Calculated properties

cubic La2Mn2O7 in Fd-3m, fixed Y2Mn2O7 cell
functional: r2SCAN+rVV10
magnetic moment: 0.55 μB per atom

tetragonal NiFe in P4/mmm
functional: r2SCAN
magnetic moment: 1.73 μB per atom
experimental value: NiFe (alloy, Fm-3m): saturation moment per atom 1.64 μB (magnetic induction)

monoclinic CrBr2 in C2/m, pressure: 6 GPa
functional: r2SCAN+rVV10
remark: not the ground state
magnetic moment: 1.33 μB per atom

rhombohedral Be7EuAu3 in R-3c
functional: PBE+U
magnetic moment: 0.64 μB per atom

tetragonal Co6CuAl in P4/mmm
functional: PBE
magnetic moment: 1.14 μB per atom

orthorhombic AgFeF4 in Cmmm, -1.5% [100] uniaxial strain
functional: PBE+rVV10L+U
magnetic moment: 0.00 μB per atom

tetragonal FeSbO4 in I41md
functional: PBE+U
magnetic moment: 0.00 μB per atom

MnZnOS in P3m1, -2.25% uniaxial strain along [0001]
functional: PBE
magnetic moment: 1.25 μB per atom